First-principles data

Formula, Symmetry, Case, observed, Method, Remark, Result
orthorhombic O4SiTi, "Cmmm, no. 65", under biaxial strain of -2.25% in the (010) plane, -, DFT-PBEsol, doubtful, mean high-frequency relative permittivity 5.691
orthorhombic GeO4Ti, "Cmmm, no. 65", at the lattice parameters of HfGeO4, -, DFT-PBEsol, doubtful, mean high-frequency relative permittivity 6.552; orientationally averaged refractive index in the long-wavelength limit 2.560
tetragonal ordered AlAs0.5Sb0.5, "P-4m2, no. 115", -, -, DFT (LDA), doubtful, mean high-frequency relative permittivity 11.37; orientationally averaged refractive index in the long-wavelength limit 3.372
rhombohedral HfO6Pb2Ti, "R3m, no. 160", -, -, DFT-PBEsol, -, mean high-frequency relative permittivity 6.901
orthorhombic HfO6Sr2Ti, "Amm2, no. 38", -, -, DFT-PBE, -, mean high-frequency relative permittivity 4.912; orientationally averaged refractive index in the long-wavelength limit 2.216
trigonal ordered MoSe1.5Te0.5, "P3m1, no. 156", -, -, PBE+D3(BJ), doubtful, mean high-frequency relative permittivity 15.64; orientationally averaged refractive index in the long-wavelength limit 3.955
3R-MoS2, R3m, -2% biaxial strain in the (0001) plane, "unstrained MoS2 (2H, P63/mmc): electronic permittivity = 15.2 (in the basal plane, 298 K, Lorentz oscillator reflectance fit)", PBE+D2, -, mean high-frequency relative permittivity 12.79
tetragonal CdF2, "P4_2/mnm, no. 136", -, "CdF2 (Fm-3m): electronic permittivity = 2.4, refractive index = 1.56 (at 589 nm, 298 K)", DFT-PBEsol, -, mean high-frequency relative permittivity 2.601; orientationally averaged refractive index in the long-wavelength limit 1.613; birefringence Δn (n_e − n_o) 0.043